Simulation summary

crystal; symmetry; case; theory; remark; result; experimental value
Nb4Ta3Mo2; P-3m1; at 2 GPa; DFT (r2SCAN); -; atomic volume 17.2 Å3/atom; -
C₂HgN₂O₂; Cmce; at 1.5 GPa; CAM-B3LYP; -; theoretical band gap 8.00 eV; C2HgN2O2 (Cmce) at ambient pressure: optical gap 4.4 eV (optical measurement)
BaFe₂N₄O₁₄; C2/c; -; HLE17; doubtful; net magnetic moment μ 0.00 μ_B/atom; -
KLiCdO₂; C2/m; -; r2SCAN+rVV10; -; theoretical E_g^dir 1.683 eV; -
Au₃Cu₇; C2/m; -; EAM (force field); -; lowest zone-center optical phonon frequency (negative if imaginary) 42.94 cm-1; -
NaPuCO₅; P6₃/mmc; -; MACE-MPA-0 (machine-learned potential); -; "modulus of rigidity (Hill average) 13.71 GPa; Hill Young's modulus E_H 36.77 GPa; second-order elastic constant C11 90.44 GPa; second-order elastic constant C12 64.45 GPa; second-order elastic constant C13 11.32 GPa; second-order elastic constant C33 42.83 GPa"; -
Ca4Ir2TiPtN4; Fmmm; -; PET-OMat-S (machine-learned potential); -; K_0 110 GPa; -
VMo₃SSe₇; Pm; -; optB88-vdW; doubtful: it includes the strain energy of another functional's geometry; ΔH_f -0.74 eV per atom; -
Mg₂AgBr₅; Cmcm; -; vdW-DF2; doubtful; directional harmonic mean hole mass ⟨1/m_h*⟩⁻¹ 1.640 m₀; -
EuHg; Pm-3m; started as Pnma; hybrid DFT (HSE06); -; theoretical band gap 0.00 eV; -
Sc₂Ti₂BiSb; I4mm; -; r2SCAN-L; -; ΔH_f -0.56 eV per atom; -
LaWO4; Cmmm; -; MACE-MPA-0 (machine-learned potential); -; atomic volume 15.0 Å3/atom; -
Mg₃ErTe₄; Cmmm; -; PET-OMat-S (machine-learned potential); -; K_0 43 GPa; -
Ti₃Pt₂Ni; P2₁/m; -; hybrid DFT (HSE06); doubtful: it relaxed to a cell whose proportions differ from the given one's by over 8%; atomic volume 15.1 Å3/atom; -
Mg4Ge3Se5Te2; R3m; -1% biaxial strain in the (0001) plane; hybrid DFT (HSE06); -; strain component in the direction normal to (0001) 0.731 %; -
CsKCa₂Sb₂; P4mm; -; DFT (r2SCAN); doubtful; directional harmonic mean hole mass ⟨1/m_h*⟩⁻¹ 1.116 m₀; -
Bi₂Sn₃P₆; R3m; -; MACE-MPA-0 (machine-learned potential); -; lowest zone-center optical phonon frequency (negative if imaginary) -94.02 cm-1; -
AuAgIn2; P3m1; at 1 GPa; TPSS; doubtful: the cell's symmetry or starting geometry may have kept it from a lower structure; "density of states within about 0.2 eV of the Fermi energy 0.347 states/eV per atom; average electron speed at the Fermi level 9.511 10⁵ m/s"; -
TiCo₄Ge₆; I4̄2m; -; DFT (PBEsol); -; atomic volume 14.2 Å3/atom; -
C2H8ClNOGe; P-1; at 4.5 GPa; rev-vdW-DF2; -; directional harmonic mean hole mass ⟨1/m_h*⟩⁻¹ 2.149 m₀; -
C₂H₆Zn; P2₁/c; at 4 GPa; rMGGAC; -; m_e* 0.88 m₀; -
Ga₃Se₂S; P3m1; -; HSE06+D3(BJ); -; ΔH_f -0.71 eV per atom; -
La6GdSe8; Fm-3m; -3.6% biaxial strain in the (001) plane, other dimensions held; DFT (PBEsol); -; net magnetic moment μ 0.46 μ_B/atom; -
YPtSiGe; Cmcm; -; DFT (PBEsol); -; atomic volume 18.5 Å3/atom; -
Nb₂SnC MAX phase; P6₃/mmc; -; DFT (r2SCAN); -; theoretical band gap 0.00 eV; band gap 0 eV (a metal, no gap)
C₅H₁₀N₂NiO₈; P1̄; -; PBEsol+DMFT; -; "largest local d moment surviving at long times in the paramagnet 1.863 Bohr magnetons; largest equal-time local magnetic moment of any d shell 1.901 Bohr magnetons"; -
SrPdSn₃; I4mm; -; HSE12; -; "density of states within about 0.2 eV of the Fermi energy 0.240 states/eV per atom; modulus of rigidity (Hill average) 25.10 GPa; Hill Young's modulus E_H 66.67 GPa; second-order elastic constant C11 95.75 GPa; second-order elastic constant C12 41.89 GPa; second-order elastic constant C13 54.53 GPa"; -
C₂₂H₁₂S₂; P2₁; -; r2SCAN+D4; -; atomic volume 10.4 Å3/atom; volume 10.66 Å³/atom (293 K, diffraction)
BaNi₃; R3̄m; +3% biaxial strain parallel to (0001), zero out-of-plane strain; MACE-MPA-0 (machine-learned potential); -; "energy difference ΔE with respect to the unstrained lattice 23.30 meV per atom; mean in-plane stress σ_∥ (positive = tensile) 5.796 GPa"; -
Sc4P3S; Cmmm; -; hybrid DFT (HSE06); -; theoretical band gap 0.00 eV; -
Sn₂Pb₃Se₂Te₃; R3̄m; -; vdW-DF2; doubtful: it includes the strain energy of another functional's geometry; ΔH_f -0.40 eV per atom; -
BaSrZr₂O₆; Amm2; (100)-plane biaxial strain: -1%; SevenNet-0+D3(BJ) (machine-learned potential); -; atomic volume 14.7 Å3/atom; -